Crystal  Symmetry  Method  Result  experiment
ZrNi2Ga3  P6/mmm, hexagonal  DFT (r2SCAN)  CIE 1976 lightness 75; CIELAB a* 1; yellowness (b*) 2; metric chroma C*_ab 2  -
MoCr2Ge  Ama2  DFT (r2SCAN)  net spin moment 0.00 Bohr magnetons per atom  -
MnGe  P6/mmm  DFT (r2SCAN)  σ_abs/V for a small spherical nanoparticle in water at λ = 400–700 nm 16 μm²/μm³; σ_abs/V for a small spherical nanoparticle in water at λ = 700–1350 nm 5.3 μm²/μm³  -
C14H10ClN3Pd  C2/c  r2SCAN+rVV10 shifted to the HSE06 gap  calculated absorption onset relative to the band gap 0.03 eV; direct absorption edge (α = 10 μm⁻¹) 2.71 eV; optical absorption coefficient for vertical transitions at a wavelength of 589 nm 0.00 per μm; theoretical maximum power conversion efficiency of a 0.5 μm thick solar cell from direct absorption 8.9 %  -
Ra2LaPtO6  Fm-3m  DFT (r2SCAN)  electron occupation of the 5d subshell per lanthanum atom 1.5; mean energy of the filled lanthanum 5d states measured from the Fermi level -3.19 eV; electron occupation of the 4f subshell per lanthanum atom 0.3; mean energy of the filled lanthanum 4f states measured from the Fermi level -2.05 eV; electron occupation of the 5d subshell per platinum atom 7.3; mean energy of the filled platinum 5d states measured from the Fermi level -4.28 eV  -
Ba3BiTe  P21/m, monoclinic  r2SCAN+rVV10  G 10.5 GPa; elastic modulus 27.1 GPa; Poisson's ratio (μ) 0.30; ρ 5.07 g/cc; modulus of hydrostatic compression 21.6 GPa; A_U 2.4  -
Zr5Mn4In  P4/mmm  DFT (r2SCAN)  maximum ρλ over the transport axes 103 ×10⁻¹⁶ Ω m²  -
BaAg2SiF8  P2/m, monoclinic  DFT (r2SCAN)  electron occupation of the 4d subshell per silver atom 9.9; DOS-weighted average of E − E_VBM over occupied Ag 4d states -1.11 eV; electron occupation of the 5p subshell per barium atom 5.9; DOS-weighted average of E − E_VBM over occupied Ba 5p states -10.93 eV; electron occupation of the 3p subshell per silicon atom 0.6; DOS-weighted average of E − E_VBM over occupied Si 3p states -6.78 eV  -
MgScSe2  R-3m, rhombohedral  DFT (r2SCAN)  volume per atom 20.5 Å^3/atom  -
Ca2V2O7  C2/m, monoclinic  DFT (r2SCAN)  stiffness coefficient c44 46.1 GPa; stiffness coefficient c55 45.3 GPa; stiffness coefficient c66 30.7 GPa; stiffness coefficient c15 -10.4 GPa; stiffness coefficient c25 22.6 GPa; stiffness coefficient c35 5.8 GPa  -
C8H10N2O4  P-1  r2SCAN+rVV10  volume per atom 8.5 Å^3/atom  volume = 8.93 Å³/atom (100 K, diffraction)
ThTe2At2  C2/m  r2SCAN+rVV10  smallest tellurium–tellurium separation d_min 2.74 Å; shortest Th–Te bond length 3.20 Å; shortest Th–At bond length 3.25 Å  -